Simulation summary

wurtzite ZnS [P63mc], (10-10) surface, 10.0 Å film / PET-OMat-S (machine-learned potential) / surface energy 0.38 J/m²
HfZrTiSiO8 [Imm2] / PBEsol / density 6.077 g/cm³ / mean distance to the nearest neighbour 1.877 Å / lattice constant a 6.499 Å / lattice constant b 6.566 Å / lattice constant c 6.066 Å / mean distance from Ti to its 6 nearest neighbours 1.974 Å
zinc-blende GaP [F-43m], Ge substituting for Ga, 25% Ge / r2SCAN / theoretical widest gap near the Fermi level 0.746 eV / theoretical gap between filled and empty levels 0.000 eV; vs lab value: undoped GaP (F-43m): band gap = 2.26 eV (300 K)
CaGaGeH (11-20) [P3m1], 4.2 Å thick film / PET-OMat-S (machine-learned potential) / surface energy 0.72 J/m²
rutile VO2 / MACE-MPA-0 (machine-learned potential) (remark: doubtful: it relaxed to a cell whose proportions differ from the given one's by over 8%) / volume 10.3 Å³ per atom; vs lab value: volume = 9.77 Å³/atom (diffraction)
Cr2AsSb (100) [Pmn2_1], 5.5 Å thick film / PBEsol / mean distance to the nearest neighbour 2.498 Å / distance between the film's outermost nuclei 4.065 Å / shortest distance between two atoms 2.430 Å
Ni2InSb (010) [Pmn2_1], 12.2 Å thick film / PBEsol / surface energy 1.23 J/m²
Ga4Al2As5Sb [P3m1], point defect As_i^0, 36-atom simulation cell, with respect to the elemental phases / PET-OMat-S (machine-learned potential) / formation energy 2.02 eV
MgZn3O4 [P-43m], point defect Mg_Zn^0, 32-atom simulation cell, with respect to the elemental phases / LDA (remark: doubtful: it includes the strain energy of another functional's geometry) / formation energy -2.43 eV
α-quartz GeO2 [P3221], (0001) surface, 5.8 Å film / HSE06 / theoretical smallest direct gap 3.499 eV; vs lab value: bulk GeO2 (hexagonal, quartz type, P3121): band gap = 6.6 eV
MgZn2O3 [P3m1], point defect Zn_Mg^0 (site 2 of 2), 36-atom simulation cell / PBE0@PBE / theoretical widest gap near the Fermi level 3.620 eV / theoretical gap between filled and empty levels 3.620 eV; vs lab value: MgZn2O3 (alloy, P63mc): band gap = 3.99 eV (film, optical transmission)
La2BiO2 [I4/mmm] / PBE / formation energy -2.67 eV per atom
Fe2SeTe [P4/nmm], ultrathin sheet, layer count 1 / PBE+D3(BJ) / mean distance to the nearest neighbour 2.439 Å / height between the outermost atoms 3.483 Å / lattice constant a 3.532 Å
In2AlAs2Sb [Imm2] / LDA / volume 27.7 Å³ per atom
CdZn3O4 [P3m1], point defect Ga_Zn (site 2 of 3), 1 in every 12 substituted / PBEsol / substitution energy -0.78 eV
cubic HgTe (110) [F-43m], 14.0 Å thick film / HSEsol / electron affinity 4.48 eV; vs lab value: HgTe (F-43m): electron affinity = 5.5 eV
La2Co2O3Se2 [I4/mmm] / PET-OMat-S (machine-learned potential) (remark: not the ground state) / volume 17.5 Å³ per atom; vs lab value: volume = 16.95 Å³/atom (diffraction)
T′-La2CuO4 [I4/mmm], (100) surface, 10.0 Å film / PBEsol / density of states within about 0.2 eV of the Fermi level 0.256 states/eV per atom
ZnIn2 [I4/mcm], (101) surface, 10.5 Å film / PBEsol / work function 3.99 eV
SnSi3 (10-10) [P-3m1], 10.5 Å film with H-terminated surfaces / revTPSS (remark: doubtful: it includes the strain energy of another functional's geometry) / surface energy relative to the bulk and H2 molecules 0.062 J/m²
Ni [Fm-3m] / PBE / magnetic moment 0.64 μB per atom; vs lab value: saturation moment per atom = 0.6 μB (bulk)
YScCl6 [R3] / PBE+D3(BJ) / lattice constant a 6.566 Å / lattice constant c 17.55 Å / density 2.634 g/cm³ / mean distance to the nearest neighbour 2.510 Å / mean spacing of the layers 5.852 Å
sulvanite-type Cu3TaS4 / PBEsol / lattice constant a 5.436 Å; vs lab value: a = 5.519 Å (powder, X-ray diffraction)
hexagonal Li3Sb (0001) [P6_3/mmc], 12.5 Å thick film / PBE / electron affinity 2.24 eV; vs lab value: Li3Sb (hexagonal, P63/mmc): electron affinity = 2.9 eV (n-type)
TiZrS2Se2 [P-3m1], point defect O_i^0, 24-atom simulation cell, with respect to the elemental phases / MACE-MPA-0 (machine-learned potential) (remark: doubtful: it includes the strain energy of another functional's geometry) / formation energy 0.10 eV
SbI3Cl7F [P1] / SevenNet-0+D3(BJ) (machine-learned potential) / volume 31.7 Å³ per atom
TiPtSe2Te2 [P-3m1], point defect Al_Pt, 1 in every 4 substituted / r²SCAN+D3(BJ) / density of states within about 0.4 eV of the Fermi level 0.487 states/eV per atom / spin polarisation near the Fermi level 4.18 % / net spin moment of the cell 0.122 μB / largest spin moment on one atom 0.041 μB
Al4P2AsSb [R3m] / PBE (remark: without LO-TO splitting) / highest zone-center phonon 423 cm⁻¹
Mo4S5Te3 [Pm] / r2SCAN (remark: doubtful) / electron effective mass 0.64 electron masses
YAlO3 [R-3c] / LDA / formation energy -3.71 eV per atom; vs lab value: YAlO3 (perovskite, Pnma): formation enthalpy = -1813.4 kJ/mol (298 K)
In2Al3P2As3 (11-20) [R3m], 4.0 Å thick film / LDA / ionization energy 5.71 eV
Mg3STe2 [C2/m] / r2SCAN / formation energy -1.14 eV per atom